Simulation summary

We ran GLLB-SC on ScGe2BiTe5 [P3m1] and found that its hole mass (harmonic mean over directions) is 0.251 m_e.

When C2F6Hg2O6S2 [P-1] (under 6 GPa pressure) is calculated with rMGGAC (remark: doubtful), the hole mass (harmonic mean over directions) is 4.287 m_e.

When RTP (RbTiPO5) (under 10 GPa pressure) is calculated with TASK (remark: doubtful), the hole mass (harmonic mean over directions) is 1.740 m_e.

When LiAgPb2S3 [Cm] is calculated with DFT (PBEsol), the hole mass (harmonic mean over directions) is 0.579 m_e, the shear modulus (Hill average) is 15.98 GPa, the Young's modulus (Hill average) is 40.88 GPa, the Poisson's ratio (Hill average) is 0.279 and the longitudinal speed of sound in a polycrystal is 2.833 km/s.

When MgCdHgS3 [C222] is calculated with DFT (r2SCAN), the hole mass (harmonic mean over directions) is 0.465 m_e and the energy relative to the Imm2 order is 0.213 meV/atom.

We ran PBEsol+SOC on double perovskite cesium sodium scandium chloride (remark: doubtful) and found that its hole mass (harmonic mean over directions) is 1.681 m_e.

We ran DFT (PBEsol) on HfAsO4F [C2/m] (remark: doubtful) and found that its hole mass (harmonic mean over directions) is 3.723 m_e.

We ran DFT (r2SCAN) on NaAlSiSe4 [I-4] and found that its hole mass (harmonic mean over directions) is 1.263 m_e.

We ran MGGAC on silicon(IV) fluoride (SiF4) [C2/c] (using the GeF4 cell parameters) (remark: doubtful) and found that its hole mass (harmonic mean over directions) is 7.044 m_e.

We ran SCAN+rVV10 on magnesium ditantalate (MgTa2O6) [P42/mnm] ((001) plane strained biaxially by -3%) and found that its hole mass (harmonic mean over directions) is 1.748 m_e.

We ran MS-PBEl on ZnSnSSe [P63mc] and found that its hole mass (harmonic mean over directions) is 0.621 m_e.

We ran mBJ on LuScCu2O2Se2 [P4mm] (remark: doubtful) and found that its hole mass (harmonic mean over directions) is 0.844 m_e.

When CdHg2ZnS4 [P1] is calculated with DFT (r2SCAN), the hole mass (harmonic mean over directions) is 0.235 m_e and the energy relative to the I-42m order is 7.710 meV/atom.

When ordered Al0.5Ga0.5N [P3m1] (under uniaxial strain of +1.2% in the [11-20] direction) is calculated with DFT (PBEsol), the hole mass (harmonic mean over directions) is 0.613 m_e, the energy relative to the unstrained cell is 1.375 meV/atom and the uniaxial stress, positive in tension is 3.421 GPa.

When WTeO6 [P2/m] is calculated with DFT (PBEsol) (remark: doubtful), the hole mass (harmonic mean over directions) is 1.613 m_e.

When chromium thiobromide (CrSBr) [C2/m] is calculated with rVV10, the hole mass (harmonic mean over directions) is 1.965 m_e and the largest spin moment on one atom is 2.833 μB. Measurements on CrSBr (orthorhombic FeOCl-type, Pmmn) find an ordered moment of 3.09 μB (for Cr, 1.8 K, neutron powder diffraction).

We ran DFT (LDA) on BeZn3Se4 [P-43m] (under uniaxial strain of -3% in the [001] direction) and found that its hole mass (harmonic mean over directions) is 0.301 m_e.

When K5AgO2Te [P4/mmm] is calculated with AM05, the hole mass (harmonic mean over directions) is 1.919 m_e.

We ran rMS-RPBEl on SbSe2 [C2] and found that its hole mass (harmonic mean over directions) is 0.260 m_e.

We ran PBEsol+D3 on zinc metasilicate (ZnSiO3) [R32] ((0001) biaxial strain, ε∥ = -1.5%, ε⊥ = 0) (remark: doubtful) and found that its hole mass (harmonic mean over directions) is 1.261 m_e.

When Mg2AsN3 [Cmc21] is calculated with DFT (r2SCAN), the hole mass (harmonic mean over directions) is 1.310 m_e and the median energy of the optical transitions is 8.502 eV.

When Ba2GaNbO6 [P4/mmm] (under uniaxial strain of -2.4% in the [100] direction) is calculated with r²SCAN+D3(BJ)-ATM (remark: doubtful), the hole mass (harmonic mean over directions) is 1.441 m_e.

We ran DFT (r2SCAN) on SiGe4 [R-3m] (at 4.5 GPa) and found that its hole mass (harmonic mean over directions) is 0.109 m_e.

We ran DFT (LDA) on Zn3InAlS6 [R3] (on the lattice of Zn3InAlSe6) and found that its hole mass (harmonic mean over directions) is 0.991 m_e.